Within r2SCAN, N6Ti3W [P2/m, No. 10] (no spin) is found to have a volume of 12 Å³/atom.
Within r²SCAN+rVV10, Ag4Hg3Sn2Se9 [P1] is found to have a volume of 27 Å³/atom.
Co2La2S5 [Pnma, No. 62] was studied in HSE06+D3, where its volume equals 21 Å³/atom.
Within r2SCAN, LiMn2Sn [I4/mmm, No. 139] is found to have a volume of 17 Å³/atom.
NO5Ta [P2_1/c, No. 14] was studied in r²SCAN+rVV10, where its volume equals 11 Å³/atom.
P2PtSY2 [R-3m, No. 166] was studied in r²SCAN+rVV10, where its volume equals 19 Å³/atom.
CaF2 [C2/m] was studied in r2SCAN, where its volume equals 17 Å³/atom. In the lab, CaF2 (Fm-3m) shows a volume of 13.59 Å³/atom (diffraction).
Within r²SCAN+U, BiFeO4 [P2/c] is found to have a volume of 12 Å³/atom.
Within r²SCAN+U+rVV10, CdGeMnO4 [Imma, No. 74] is found to have a volume of 12 Å³/atom.
Within r2SCAN, CoMn2Zn [Pm-3m, No. 221] is found to have a volume of 13 Å³/atom.
ZrGe7 [Cmcm] was studied in r2SCAN, where its volume equals 21 Å³/atom.
CuMg3SbF5 [P21] was studied in r²SCAN+rVV10, where its volume equals 13 Å³/atom.